{"formula": "Ni6TaV", "sg": "Cmmm", "case": "+2% axial strain in the [100] direction", "xc": "r²SCAN+SOC", "density of states within about 0.2 eV of the Fermi energy [states/eV per atom]": 0.526}
{"formula": "AgAl2Zn4", "sg": "C2/m", "xc": "PBEsol", "mean distance between the silver site and the 20 closest atoms [Å]": 3.226}
{"formula": "HfNbP2", "sg": "R3m", "xc": "r²SCAN", "remark": "doubtful: two programs disagree under PBEsol", "c-axis lattice parameter [Å]": 18.62}
{"formula": "Al2GaN3", "sg": "Immm", "case": "external pressure of 4 GPa", "xc": "HSE06", "theoretical minimum direct band gap [eV]": 4.410, "observed": "Al2GaN3 (alloy, P63mc): band gap 4.87 eV (film, optical transmittance and reflectance)"}
{"formula": "CaCdSe2", "sg": "P4/mmm", "case": "on the lattice of CaMgSe2", "xc": "PBEsol", "theoretical VBM–CBM gap [eV]": 0.00}
{"formula": "BaCdCu", "sg": "P-6m2", "xc": "PBEsol", "lowest optical-branch frequency at the BZ center (negative for an imaginary mode) [cm-1]": 83.67, "phonon contribution to the basal-plane electrical resistivity at room temperature [μΩ cm]": 19.02, "c-axis resistivity due to electron-phonon scattering at room temperature [μΩ cm]": 31.50, "electron-phonon mass enhancement parameter λ": 0.414, "electron mean free path (EMFP) at room temperature [nm]": 7.242}
{"formula": "NSc2", "sg": "P63mc", "case": "biaxial ε∥ = +3.6%, (11-20) plane", "xc": "HSE06", "lowest optical-branch frequency at the BZ center (negative for an imaginary mode) [cm-1]": 51.35}
{"formula": "BaFeP2Rh", "sg": "I-4m2", "case": "+1% axial strain in the [001] direction", "xc": "HSE06", "theoretical VBM–CBM gap [eV]": 0.00}
{"formula": "CdLaY2", "sg": "Pmm2", "case": "at the lattice parameters of LaY2In", "xc": "MS-PBEl", "density of states within about 0.2 eV of the Fermi energy [states/eV per atom]": 1.198, "mean Fermi speed [10⁵ m/s]": 2.360}
{"formula": "CsFr3H4Pt2", "sg": "Amm2", "case": "biaxial ε∥ = +1.5%, (100) plane", "xc": "PBEsol", "V/N [Å3/atom]": 26.4}
{"formula": "IrKS2", "sg": "R3m", "xc": "PET-OMAD-S (machine-learned potential)", "C44 [GPa]": 29.77, "VRH Poisson's ratio": 0.279, "vL (polycrystal) [km/s]": 4.496, "speed of sound (shear waves, polycrystal) [km/s]": 2.490, "Debye temperature from elastic constants [K]": 305.7}
{"formula": "Ba3O8Sb2", "sg": "R-3m", "xc": "DSH", "theoretical VBM–CBM gap [eV]": 6.46}
{"formula": "Ba3O9SnTi2", "sg": "P-3m1", "xc": "HSE06", "V/N [Å3/atom]": 13.0}
{"formula": "AlAu2Pt", "sg": "I4/mcm", "xc": "PBEsol", "density of states within about 0.4 eV of the Fermi energy [states/eV per atom]": 0.398}
{"formula": "Ga2AsSb", "sg": "P-4m2", "case": "+2.25% biaxial strain in the (001) plane, other dimensions held", "xc": "r²SCAN", "strain energy Es [meV/atom]": 10.61, "half-trace of the in-plane stress tensor (compression negative) [GPa]": 2.904}
{"formula": "CrCuTe4", "sg": "P2/m", "case": "biaxial ε∥ = -1.5%, (100) plane", "xc": "PBEsol", "theoretical VBM–CBM gap [eV]": 0.00}